Ba3Pt2 (R-3) by r²SCAN -> E_form -0.8 eV per atom
double perovskite La2MgO6Zr by r²SCAN -> atomic volume 13 A^3/atom
HfMoP2Ru2 (P21/m) by PBEsol -> crystal density 10.67 g/cm^3, DOS at EF 0.55 per eV per atom
MoP2Ru2Zr (Pmn21) by PBEsol -> crystal density 8.89 g/cm^3, DOS at EF 0.59 per eV per atom
BaBeO4Si (P63) by GW (G₀W₀@r2SCAN) -> computed band-gap energy 7.6 eV
NdCoSi2 (Cmcm) by r²SCAN -> atomic volume 17 A^3/atom
BiGaO3 (R-3) by r2SCAN+rVV10 -> crystal density 7.48 g/cm^3, formation energy with respect to competing phases 75 meV atom⁻¹, cohesive energy of the solid 4.51 eV per atom
Hf2SiO6 (I41/a) by r²SCAN -> E_form -3.5 eV per atom
F5NOSn (Cc) by r2SCAN+rVV10 -> atomic volume 15 A^3/atom
NV defect in diamond (charge state −1, back Si) by PBE (216 sites) -> spin-Hamiltonian parameter D 2152 MHz, zero-field splitting parameter E 26.1 MHz, isotropic part of the ¹³C hyperfine tensor at C1 130 MHz, ¹³C dipolar hyperfine coupling b at C1 23.9 MHz
lithium zinc vanadate (P4122) by HSE06 -> computed band-gap energy 4.3 eV
K2Zn3S4 (Ibam), P on S's site by the study of a defect (r2SCAN, against HSE06's band edges) -> defect formation enthalpy at mid-gap EF under the growth conditions most favourable to the defect 0.88 eV
O20Pb2SnTi7 (P2/c) by HSE06 -> computed direct band gap 2.71 eV
Ho3PtRu2 (P-3m1) by PBEsol -> E_form -0.6 eV per atom
lithium sulphate (I-42d) by r²SCAN -> magnetic moment 0.0 Bohr magnetons per atom
P2Pd2Y (105) (I4/mmm) by r2SCAN+rVV10 -> surface energy γ 1.2 J/m2
Ca3BN3 (P4/mmm), gap: HSE06, wavelength: 589, thickness: 500 by r2SCAN with independent particles and HSE06's gap -> spread in the absorption edge across light polarizations 0.36 eV, optical absorption coefficient α at 589 nm 0.09 per μm, theoretical maximum solar cell efficiency for a film 500 nm thick 11.2 %, ε∞ (IPA) 4.85
SrBe2Si2O7 (Pmn21), (010) surface by r²SCAN -> surface energy γ 0.9 J/m2
Mg2S4Si (Fd-3m), substitutional P on the S site (PS) by the study of a defect (r2SCAN, against HSE06's band edges) -> defect formation enthalpy at mid-gap EF under the growth conditions most favourable to the defect 1.34 eV
Ac3Mg3Ni2Zn (10-10) (P-62m), no spin by r²SCAN -> surface energy γ 0.9 J/m2
AlNi2Ti (0001) (P63/mmc), no spin by r²SCAN -> surface energy γ 2.1 J/m2
ordered CaTe0.5Se0.5 (P4/mmm) by r2SCAN+rVV10 -> atomic volume 29 A^3/atom
GeO6Pb2Si (0001) (P-31c), against: CdTe by band alignment (HSE06, as a correction to r2SCAN+rVV10) -> barrier height for electron injection from CdTe (HSE06) 2.70 eV, HSE06 hole injection barrier from CdTe -0.72 eV, HSE06 limiting barrier height for carriers from CdTe -0.72 eV
Co3CsO6 (P-31m) by r²SCAN -> magnetic moment 0.0 Bohr magnetons per atom
BaCuP (P63/mmc) by r2SCAN+rVV10 -> K 66 GPa, modulus of rigidity 42 GPa, E-modulus 104 GPa
ScUO4 (P4/mmm) by r²SCAN -> E_form -3.6 eV per atom
ClGeLa (R-3m) by r2SCAN+rVV10 -> crystal density 5.15 g/cm^3, formation energy with respect to competing phases 99 meV atom⁻¹, cohesive energy of the solid 4.89 eV per atom, DOS at EF 0.32 per eV per atom
Ca2Cl6Se3Sr4 (P31m) by rev-vdW-DF2 -> magnetic moment 0.0 Bohr magnetons per atom
Al2Au4C3V6 (R-3m) by r²SCAN -> magnetic moment 0.0 Bohr magnetons per atom
Hf8Hg5C7 (R-3m) by r2SCAN+rVV10 -> E_form -0.8 eV per atom
Sn3O4 (P21/c) by r2SCAN+rVV10 -> E_form -1.6 eV per atom
CdI2-type magnesium iodide by rev-vdW-DF2 -> atomic volume 34 A^3/atom [observed: volume = 34.18 Å³/atom (150 K, diffraction)]